{"formula": "RbN₃", "sg": "R-3m", "case": "on the lattice of KN3", "xc": "mBJ", "calculated band gap Eg [eV]": 5.89}
{"formula": "Cd₂Si₂As₃N", "sg": "C2", "xc": "HISS", "calculated band gap Eg [eV]": 1.10}
{"formula": "InGa3N4", "sg": "P-43m", "xc": "HSE06", "calculated band gap Eg [eV]": 2.15, "experiment": "InGa3N4 (alloy, P63mc): band gap = 2.55 eV (film, 105 nm, 295 K, optical transmission)"}
{"formula": "Al₅InAsSb₅", "sg": "P3m1", "case": "+3% biaxial strain in the (11-20) plane", "xc": "HISS", "calculated band gap Eg [eV]": 1.12}